Calculated properties

| formula | space group | case | experiment | method | result |
|---|---|---|---|---|---|
| Fe₇O₁₀ | P1̄ | - | - | r2SCAN+U | D_calc 5.19 g/cm³; E_compound − E_competing phases 37 meV/atom |
| LiAgF₄ | Pmna | - | - | r2SCAN | cell volume per atom 12.2 Å3/atom |
| AgHgVO₄ | Cmcm | - | - | r2SCAN | D_calc 6.87 g/cm³; E_compound − E_competing phases 8 meV/atom; cohesive energy (E_coh) 4.20 eV per atom |
| BaSn(BO₃)₂ | R3̄c | - | - | r2SCAN | net magnetization 0.00 μ_B/atom |
| Li₄NiCu₇Si₄ | P4̄3m | - | - | the RPA on formation and cohesion (on PBEsol's orbitals) | formation energy in the random phase approximation -0.23 eV per atom |
| Li₅NiN₂ | P3̄m1 | - | - | PBE | bulk modulus B 56 GPa |
| YMnPt | Pnma | - | - | r2SCAN | net magnetization 0.00 μ_B/atom |
| YFe₂AsF₄ | C2 | - | - | r2SCAN+U | net magnetization 0.00 μ_B/atom |
| CaBeSiO₄ | I4̄ | - | - | HSE06 | formation energy from the elements -2.96 eV per atom |
| Y₆NiGa₂ | Immm | - | - | r2SCAN | D_calc 5.19 g/cm³; E_compound − E_competing phases 25 meV/atom; cohesive energy (E_coh) 4.32 eV per atom; density of states at the Fermi energy 0.57 per eV per atom |
| Hf₂ReRu₃Si₂ | Pn3̄m | - | - | PBE | modulus of elasticity in shear 86 GPa; elastic modulus (E) 230 GPa |
| Cs₃NbSe₄ | I4̄3m | - | Cs3NbSe4 (Pnma): volume 39.27 Å³/atom (293 K, diffraction) | PBE | cell volume per atom 42.9 Å3/atom |
| Mn₂ScTaO₆ | R3 | - | - | r2SCAN+U | D_calc 6.17 g/cm³; E_compound − E_competing phases 6 meV/atom |
| AgSbS₂ | Cc | - | density 5.29 g/cm³ (miargyrite, calculated from X-ray cell) | r2SCAN | D_calc 5.28 g/cm³; E_compound − E_competing phases 51 meV/atom; cohesive energy (E_coh) 3.04 eV per atom |
| CuMn₂O₅ | P1̄ | element: Li | - | r2SCAN+U | calculated bandgap of the Li-filled structure 0.00 eV |
| YAuSb₂ | P4/nmm | - | - | r2SCAN | modulus of elasticity in shear 26 GPa; elastic modulus (E) 71 GPa |